With revPBE+D3, we obtain for WTe2 in Pmn21 a mean atomic volume of 23.8 A^3/atom.
Calculations on monoclinic WO2 in P21/c with B3LYP yield a W spin moment of 0.00 μ_B.
Calculations on GdB₆ in Pm3̄m with r2SCAN+rVV10 yield an incompressibility of 181 GPa. In the lab, GdB6 (Pm-3m) shows a bulk modulus of 190 GPa (single crystal, 298 K, X-ray compression).
Calculations on fluorite CdF2 in Fm-3m (on the r2SCAN structure) with RPA yield an E_coh of 3.19 eV per atom. In the lab, CdF2 (Fm-3m) shows a cohesive energy of 229.8 kcal/mol.
Calculations on NbAu2 in P6/mmm with DFT-PBE yield a ΔE_f of -0.15 eV per atom.
With SCAN, we obtain for SrMgF4 in P21 a mean atomic volume of 13.0 A^3/atom. Measurements on SrMgF4 (P21) find a volume of 13.31 Å³/atom (298 K, diffraction).
Calculations on chalcopyrite ZnGeAs₂ with BLYP yield an elastic stiffness coefficient c33 of 80.8 GPa, an elastic stiffness coefficient c44 of 43.7 GPa and an elastic stiffness coefficient c66 of 42.5 GPa.
Calculations on RhSi in P2₁/c with BLYP yield a mean atomic volume of 14.4 A^3/atom. When it is measured, the volume is 13.04 Å³/atom (diffraction).